Simulation summary

[PBE+D3(BJ)] ZnNa₂SiSe₄ (No. 164): calculated density = 3.913 g/cm³, nearest-neighbor distance averaged over all atoms = 2.584 Å, cell length a = 3.673 Å, lattice constant c = 16.54 Å, ⟨d⟩ from the Na site to its 2 NNs = 2.691 Å
[LDA] Ge₂InSbTe₅ (No. 156): cell volume per atom = 28.3 Å3/atom
[BLYP] Li3CrS4 (P-43m): electronic density of states near the Fermi level (within about 0.2 eV) = 0.501 states/eV per atom, near-EF spin polarization = 100 %, shear modulus (VRH average) = 5.97 GPa, Young's modulus E in the Hill approximation = 15.19 GPa, second-order elastic constant C11 = 27.77 GPa, second-order elastic constant C12 = 2.81 GPa
[HSE06@PBE] Ge2SiN4 (Cc), +3% biaxial strain in the (100) plane: calculated band gap Eg = 3.54 eV
[GGA-PBEsol] TaAlBa₂O₆ (No. 123), same cell size and shape as Sr₂AlTaO₆: calculated minimum vertical band gap = 1.180 eV
[PET-OMat-S (machine-learned potential)] LuLaO₃ (No. 156): lowest ω_opt(Γ) (< 0 if imaginary) = 93.66 1/cm
[GW (G0W0@LDA)] ordered MgS₀.₅Se₀.₅ (No. 115), biaxially strained by +1% in the (001) plane: calculated minimum vertical band gap = 4.097 eV
[GGA-PBEsol] Zn₂CaSb₂ (No. 164), at 2 gigapascals (remark: doubtful): electronic density of states near the Fermi level (within about 0.2 eV) = 0.046 states/eV per atom
[PET-OMAD-S (machine-learned potential)] MoSeTe, 2D sheet (remark: without LO-TO splitting): maximum zone-center phonon frequency (no LO-TO splitting) = 326 1/cm
[MACE-MPA-0 (machine-learned potential)] Zr₂AlNaO₆ (No. 123) (remark: without LO-TO splitting): maximum zone-center phonon frequency (no LO-TO splitting) = 774 1/cm
[LDA] ordered Hf₀.₅Ti₀.₅O₂ (No. 119): cell volume per atom = 12.3 Å3/atom
[vdW-DF-cx] Ge-II: cell volume per atom = 19.4 Å3/atom; vs lab value: Ge (Fd-3m): volume 22.64 Å³/atom (298 K, diffraction)
[GGA-PBE] Ti2MnFe (P4/mmm), +2.25% biaxial strain in the (001) plane (remark: without LO-TO splitting): maximum zone-center phonon frequency (no LO-TO splitting) = 344 1/cm
[PW91] NiAs-type CoAs: electronic density of states near the Fermi level (within about 0.2 eV) = 0.730 states/eV per atom
[LAK] NbZrSi₂ (No. 47) (remark: doubtful: it includes the strain energy of another functional's geometry): ΔHf = -0.35 eV/atom
[TPSS] fluorite-type ScH₂ (No. 225), biaxially strained by +2% in the (001) plane: electronic density of states near the Fermi level (within about 0.2 eV) = 0.238 states/eV per atom, Fermi velocity averaged over the Fermi surface = 5.632 10⁵ m/s
[GGA-PBEsol] CuFeLa₄O₈ (No. 65), biaxially strained by +0.8% in the (010) plane: magnetic moment per atom = 0.22 μB per atom
[MACE-MPA-0 (machine-learned potential)] hexagonal close-packed Cd, biaxially strained by +2% in the (0001) plane: cell volume per atom = 22.6 Å3/atom; vs lab value: unstrained Cd (P63/mmc): volume 21.59 Å³/atom (diffraction)
[GGA-PBEsol] AlInO₃ (No. 155), biaxially strained by -1% in the (10-10) plane: lattice constant c = 13.46 Å, calculated density = 6.047 g/cm³, nearest-neighbor distance averaged over all atoms = 1.958 Å, shortest center-to-vertex distance in the In coordination polyhedron = 2.059 Å, longest In bond length in the first coordination shell = 2.295 Å, lattice strain Δd/d0 of the (10-10) planes = 0.856 %
[GGA-PBE] YScV2O6 (P-3m1), spins alternating (0001) planes: cell length a = 3.364 Å, lattice constant c = 12.24 Å, calculated density = 4.592 g/cm³, nearest-neighbor distance averaged over all atoms = 2.023 Å
[r²SCAN] Ni₃CoSi₄ (No. 146): electronic density of states near the Fermi level (within about 0.2 eV) = 0.257 states/eV per atom
[GGA-PBEsol] ordered HgSe₀.₄Te₀.₆ (No. 160): ΔHf = -0.15 eV/atom
[PET-OMAD-S (machine-learned potential)] CaLuNH2 (P-6m2) (remark: doubtful: it includes the strain energy of another functional's geometry): ΔHf = -0.40 eV/atom
[HSE06] ordered Cd₀.₂₅Zn₀.₇₅O (No. 6), biaxially strained by -1.5% in the (001) plane: calculated band gap Eg = 1.87 eV; vs lab value: Cd0.25Zn0.75O (alloy, P63mc): band gap 2.46 eV (film, near-band-edge luminescence)